formula; space group; system; theory; remark; result; observed
GaAlInScO6; #146; -; DFT-PBEsol; -; me* 0.35 m_e; -
GaInAl2O6; #146; -; SevenNet-0 (machine-learned potential); -; ΔEf -2.34 eV atom⁻¹; -
Al4CuRu; #97; -; PET-OMat-S (machine-learned potential); -; elastic stiffness c44 41.93 GPa; -
In2NP; #160; point defect C_N, 1 in 7; DFT-PBEsol; -; density of electronic states g(E) within roughly 0.4 eV on either side of the Fermi level 0.140 states/eV per atom; -
Zn3SSeTe(010); #8; 8.2 Å film; Stillinger-Weber (force field); -; surface formation energy 0.89 J/m^2; -
Ni6Pd3Fe2Mn; #6; -; DFT (r2SCAN); -; "density of electronic states g(E) within roughly 0.4 eV on either side of the Fermi level 0.526 states/eV per atom; spin polarization ratio near the Fermi energy -48.22 %; highest spin moment of any atom 3.783 μB"; -
CdO; -; (10-10) surface slab, about 12 Å thick, with Mg for the outermost Cd; DFT (r2SCAN); -; calculated energy gap 0.86 eV; -
Ga3BP4; #160; -; DFT-PBEsol; -; "calculated widest gap in the density of states around EF 0.671 eV; calculated highest occupied to lowest unoccupied eigenvalue gap 0.671 eV"; -
MnYAs2(100); #129; 7.7 Å film; DFT-PBE; -; magnetization M 0.55 μB per atom; -
Cs5Sr2Sb3; I4/mmm; -; DFT-PBEsol; -; "lattice constant a 5.864 angstrom; lattice constant c 27.20 angstrom; calculated density 4.279 g/cm^3; mean nearest-neighbour distance 3.678 angstrom; min. internuclear distance 3.355 angstrom"; -
Ti2GaAl; Pmmm; Ta substituting for Ti, under +1% of biaxial strain in the (001) plane ({100} on the underlying tetragonal axes), 12.5% Ta; DFT-PBE; -; "lattice constant a 2.853 angstrom; b-axis lattice constant 4.070 angstrom; lattice constant c 5.590 angstrom; average distance from the dopant site to its 12 nearest neighbors 2.846 angstrom; volume change per atom 0.369 %"; -
Ge3N4; #220; point defect Bi_Ge, 16.7% Bi; hybrid DFT (HSE06); doubtful; "net spin magnetization integrated over the cell 0.021 μB; highest spin moment of any atom 0.006 μB"; -
Ti2Si3C5; #156; point defect Nb_Ti (site 1 of 2), 16.7% Nb; DFT-PBE; -; "lattice constant a 3.186 angstrom; lattice constant c 13.23 angstrom; average distance from the dopant site to its 4 nearest neighbors 2.036 angstrom; volume change per atom 0.616 %"; -
Hf2S2SeTe; #6; nanosheet, 1 layer; PBE+D3(BJ); -; ΔEf -1.28 eV atom⁻¹; -
PbCdPt; #216; -; MACE-MPA-0 (machine-learned potential); -; mean atomic volume 24.3 Å³ per atom; -
delafossite CoPdO2(11-20); #166; 4.3 Å film; DFT-PBEsol; -; work function Φ 4.64 eV; CoPdO2 (R-3m): work function 7.8 eV (single crystal, (0001) face, scanning tunnelling microscopy)
Al2S3; R-3c; (10-10) surface, 3.5 Å film; DFT-PBEsol; -; ionisation energy 6.31 eV; -
InGaAlP3; P3m1; under +1% of biaxial strain in the (0001) plane (on the ordered crystal's own axes); r2SCAN0; -; "calculated widest gap in the density of states around EF 2.850 eV; calculated highest occupied to lowest unoccupied eigenvalue gap 2.850 eV"; -
Sn3SiGe4; #146; -; DFT-PBE; -; "density of electronic states g(E) within roughly 0.4 eV on either side of the Fermi level 0.359 states/eV per atom; formation energy referenced to the R3 phases of Sn3Ge5 and Sn3Si5 -5.380 meV atom⁻¹"; -
Pt2HfCa(010); #38; 8.5 Å film; DFT (LDA); -; calculated energy gap 0.00 eV; -
Mo3KS3; #176; point defect W_Mo, 8.33% W; rSCAN; -; calculated highest occupied to lowest unoccupied eigenvalue gap 0.000 eV; -
Si5GeC2; #121; -; DFT (LDA); -; mean atomic volume 14.4 Å³ per atom; -
LiAg2Ga; Fm-3m; Sn substituting for Ga, 1 in 8; vdW-DF; -; density of electronic states g(E) within roughly 0.4 eV on either side of the Fermi level 0.266 states/eV per atom; -
IrTaO4; #31; point defect La_Ta, 1 in 4; DFT-PBEsol; -; "lattice constant a 3.208 angstrom; b-axis lattice constant 9.449 angstrom; lattice constant c 4.684 angstrom; average distance from the dopant site to its 6 nearest neighbors 2.347 angstrom; volume change per atom 5.663 %"; -